At the SCAN level, Au2SiSe3 (Cmc21) (remark: doubtful: it includes the strain energy of another functional's geometry) shows a formation energy of -0.2 eV/atom.
At the LDA level, Nb₂NiBi (P2₁/m) shows a density of states within about 0.2 eV of the Fermi level of 0.861 states/eV per atom.
At the PBEsol level, Al₆Si₅ (R-3c) shows a volume of 19 Å³/atom.
At the MACE-MPA-0 (machine-learned potential) level, Ca₂BiSbO₆ (R-3) shows a shear modulus (Hill average) of 57.17 GPa, a Young's modulus (Hill average) of 147.9 GPa, an elastic constant C11 of 222.8 GPa, an elastic constant C12 of 104.6 GPa, an elastic constant C13 of 69.36 GPa and an elastic constant C33 of 166.9 GPa.
According to PBEsol, Fe₅PtCoNi₃ (P4mm) (biaxial ε∥ = -0.8%, (001) plane) has a lattice constant a of 2.537 Å, a lattice constant c of 17.58 Å, a density of 10.41 g/cm³, a mean distance to the nearest neighbour of 2.478 Å, a shortest distance from Fe to its first shell of neighbours of 2.451 Å and a longest distance from Fe to its first shell of neighbours of 2.660 Å.
At the PBEsol level, ordered AlSb₀.₈₇₅As₀.₁₂₅ (Fmm2) shows an electron effective mass of 0.22 m_e.
According to HSE06, InAl₅P₂As₄ (P3m1) (P = 1.5 GPa) has a lattice constant a of 3.986 Å, a lattice constant c of 19.58 Å, a density of 3.768 g/cm³, a mean distance to the nearest neighbour of 2.416 Å, a shortest distance from As to its first shell of neighbours of 2.423 Å and a longest distance from As to its first shell of neighbours of 2.607 Å.
At the MACE-MPA-0 (machine-learned potential) level, Mn₂Co₂Ni₅ (C2/m) shows a formation energy of 0.0 eV/atom.
At the PBEsol+U level, Sr₃MgFe₂O₉ (P-3m1) (biaxial ε∥ = -4.5%, (0001) plane) shows a magnetic moment of 0.0 μB/atom.
According to r2SCAN, V5CuC2 (Immm) has a formation energy of -0.4 eV/atom.
Measurements on LuVO4 (I41/amd) find a volume of 12.80 Å³/atom (298 K, diffraction). According to r2SCAN, zircon-type LuVO₄ (I4₁/amd) has a volume of 13 Å³/atom.
According to EAM (force field), Co4Pd5PtNi2 (P1) (P1 order with 35% unlike pairs) has an energy relative to the P1 order with 40% unlike pairs of -2.317 meV/atom.
According to r2SCAN, Sr₂W₃O₈ (C2/m) (biaxial ε∥ = -2.4%, (010) plane) has a density of states within about 0.4 eV of the Fermi level of 0.112 states/eV per atom and a mean in-plane stress, positive in tension of -7.540 GPa.
According to HSE06, CsSrBi (P4/nmm) has an onset of strong absorption (10 per μm) of 2.298 eV, a reflectance at 589 nm of 26.72 %, a refractive index at 589 nm of 3.119, an extinction coefficient at 589 nm of 0.245, a refractive index at 193 nm of 0.935 and an extinction coefficient at 193 nm of 1.082.
According to PET-OMat-S (machine-learned potential), BaSr₂Hg₄ (Immm) (biaxial ε∥ = -1.5%, (001) plane) has an energy relative to the unstrained cell of 1.829 meV/atom and a mean in-plane stress, positive in tension of -0.582 GPa.
At the LDA level, Fe₄ZnGa (C2/m) (120° spiral magnetic order) shows a magnetic moment of 0.0 μB/atom.
According to HSE03, Co₂Pt₂Ni₃ (C2/m) (+2.4% uniaxial deformation along [010]) has a magnetic moment of 1.1 μB/atom.
According to r²SCAN+D3(BJ)-ATM, ScAgCu₂F₈ (I-4) (biaxial ε∥ = +1.2%, (001) plane) has a volume of 12 Å³/atom.
According to r2SCAN, In4Al3Sb7 (R3m) (-1.5% biaxial strain in the (0001) plane) has a calculated band gap of 0.6 eV.
At the PBEsol level, Mn₂Au₃ (I4/mmm) (biaxial ε∥ = +2%, (001) plane) (remark: doubtful) shows a magnetocrystalline anisotropy (positive for an easy axis) of 0.020 meV/atom and a magnetocrystalline anisotropy per volume (positive for an easy axis) of 0.196 MJ/m³.
According to PET-MAD-S 1.6 (machine-learned potential), Pb4Si7C (P3m1) has a lowest optical phonon at the zone centre (negative if imaginary) of 26.05 cm⁻¹.
According to r2SCAN, Ag₄IrCu₃ (C2/m) has a density of 11.38 g/cm³, a mean distance to the nearest neighbour of 2.710 Å, a lattice constant a of 9.282 Å, a lattice constant b of 5.601 Å, a lattice constant c of 5.546 Å and a β of the conventional cell of 124.5 °.
According to LDA, CH3N3O2S (P-1) has a calculated band gap of 4.2 eV.
According to r2SCAN, InGeTe₂ (Fd-3m) has a volume of 28 Å³/atom.
At the MACE-MPA-0 (machine-learned potential) level, V₄Pd₃Pt (Fmm2) (remark: without LO-TO splitting) shows a highest zone-center phonon of 212 cm-1.
According to r2SCAN, Ti₂Cu₃Ni (Cmmm) has a formation energy of 0.0 eV/atom.
At the r2SCAN level, NdIr₂Cd (Pmma) (lattice parameters set to NdCo₂Cd values) (remark: 4f levels left out) shows a calculated band gap of 0.0 eV.
According to Stillinger-Weber (force field), HgZn6Se7 (R3m) has a volume of 23 Å³/atom.
At the PET-OMat-S (machine-learned potential) level, Ru₂CoPt₄Al (P4/mmm) (remark: not the ground state) shows a formation energy of -0.2 eV/atom.
According to SevenNet-l3i5 (machine-learned potential), MgRh₅P (P4/mmm) has a formation energy of -0.4 eV/atom.
At the PBEsol level, Hf7Ru (I4/mmm) shows a density of states within about 0.2 eV of the Fermi level of 1.310 states/eV per atom.
At the r2SCAN level, Ti₃Nb₃Ge₄ (Amm2) shows a lattice constant a of 3.509 Å, a lattice constant b of 9.611 Å, a lattice constant c of 9.668 Å, a density of 7.261 g/cm³, a mean distance to the nearest neighbour of 2.580 Å and a shortest distance from Nb to its first shell of neighbours of 2.630 Å.